Calculated properties

[hybrid DFT (HSE06)] Ni2SiO4 (space group Fd-3m), +0.8% biaxial strain in the (110) plane (remark: without LO-TO splitting): ω_max(Γ) = 837 cm⁻¹ [lab value: unstrained Ni2SiO4 (Fd-3m): highest zone-centre phonon = 848 cm⁻¹ (Raman)]
[r2SCAN+rVV10] tetragonal Sc-Pd-Cu compound Sc₂PdCu (space group P4/mmm): atomic volume = 17 Å3/atom
[DFT (PBEsol)] orthorhombic YTaN₂O (space group Ima2): bulk modulus = 224 GPa
[DFT (PBEsol)] tetragonal silver yttrium gallium selenide Ag₂YGaSe₄ (space group I-4): atomic volume = 27 Å3/atom
[DFT (PBEsol)] tetragonal Ti-Rh-Ag compound Ti₃Rh₂Ag (space group P4/mmm): ΔHf = -0.5 eV atom⁻¹
[PET-OMat-S (machine-learned potential)] MgLaAlPb2 (space group P3m1): arithmetic mean of the Voigt and Reuss shear moduli = 17.25 GPa, E_VRH = 45.70 GPa, elastic stiffness constant C11 = 71.30 GPa, elastic stiffness constant C12 = 25.55 GPa, elastic stiffness constant C13 = 32.69 GPa, elastic stiffness constant C33 = 67.27 GPa
[DFT (LDA)] hexagonal rubidium potassium sodium antimonide RbKNaSb (space group P6₃mc): frequency of the lowest Γ-point optical mode (negative values denote imaginary frequencies) = 39.52 cm⁻¹
[DFT (PBEsol)] monoclinic Ga₃AlNSb₂As (space group Pm): atomic volume = 22 Å3/atom
[GW (G₀W₀@HSE06)] monoclinic HfPtS₂Se₂ (space group C2/m): computed direct band gap = 1.673 eV
[DFT (r2SCAN)] trigonal Zn₆S₃Se₂Te (space group P3m1) (remark: without LO-TO splitting): ω_max(Γ) = 331 cm⁻¹
[hybrid DFT (HSE06)] BaSrNb2O6 (space group Fm-3m), at 10 GPa: density of states within about 0.2 eV of the Fermi energy = 0.193 states/eV per atom
[hybrid DFT (HSE06)] monoclinic cadmium metastannate (space group P2₁/m), uniaxial strain ε = -2.25% along [010]: computed direct band gap = 2.434 eV [lab value: unstrained CdSnO3 (Pnma): band gap = 3.0 eV (powder)]
[r2SCAN+SOC] hexagonal Rb-Ag compound RbAg₅ (space group P6/mmm): atomic volume = 22 Å3/atom
[r2SCAN+D3(BJ)] monoclinic barium bismuth oxide BaBi₂O₄ (space group C2/m) (remark: without LO-TO splitting): ω_max(Γ) = 665 cm⁻¹
[DFT (PBEsol)] rhombohedral ordered AlP₀.₆As₀.₄ (space group R3m): bulk modulus = 81 GPa
[vdW-DF3-opt1] tetragonal sodium gold iodide Na₃Au₂I (space group P4/mmm): density of states within about 0.2 eV of the Fermi energy = 0.138 states/eV per atom
[DFT (r2SCAN)] trigonal Hf₄CN₃ (space group P-3m1), in the unit cell of Nb₄CN₃: basal-plane resistivity due to electron-phonon scattering at 300 K = 23.77 uOhm cm, c-axis ρe-ph at 300 K = 11.88 uOhm cm, λep = 0.439, conduction-electron mean free path at 300 K = 7.860 nm
[DFT (r2SCAN)] BaMgO2 (space group Pmma): mass per unit volume = 4.303 g/cc, mean bond length at the Ba site for 6-fold coordination = 2.668 Å
[DFT (LDA)] RbAsS2 (space group Cc), +2% biaxial strain in the (010) plane, other dimensions held: energy relative to the unstrained structure = 3.675 meV atom⁻¹, direction-averaged in-plane stress σip (positive for tension) = 0.942 GPa
[AM05] SnGe7C4 (space group P3m1), +0.5% uniaxial strain along [11-20]: density of states within about 0.4 eV of the Fermi energy = 0.144 states/eV per atom
[DFT (r2SCAN)] tetragonal Pt-Cu-Al compound Pt₂CuAl (space group P4/mmm): lattice parameter a = 3.967 Å, c-axis lattice parameter = 3.495 Å, mass per unit volume = 14.51 g/cc, average nearest-neighbor distance ⟨dNN⟩ = 2.643 Å
[DFT (r2SCAN)] post-perovskite magnesium metagermanate: atomic volume = 9 Å3/atom [lab value: MgGeO3 (C2/c): volume = 10.88 Å³/atom (293 K, diffraction)]
[DFT (r2SCAN)] zinc blende ZnS, uniaxial strain ε = +1% along [110]: mass per unit volume = 4.124 g/cc, average nearest-neighbor distance ⟨dNN⟩ = 2.334 Å, minimum first-shell coordination distance d_min of S = 2.334 Å, maximum first-shell bond length around sulfur = 2.338 Å, average transverse strain = -0.294 % [lab value: unstrained ZnS (blende, F-43m): density = 4.04 g/cm³ (granular)]
[DFT (PBEsol)] layered perovskite K₂SrTa₂O₇, P = 3 GPa: frequency of the lowest Γ-point optical mode (negative values denote imaginary frequencies) = 67.56 cm⁻¹, ⟨ε∞⟩ = 4.208, n∞ (orientational average) = 2.051, optical birefringence (extraordinary minus ordinary) = -0.126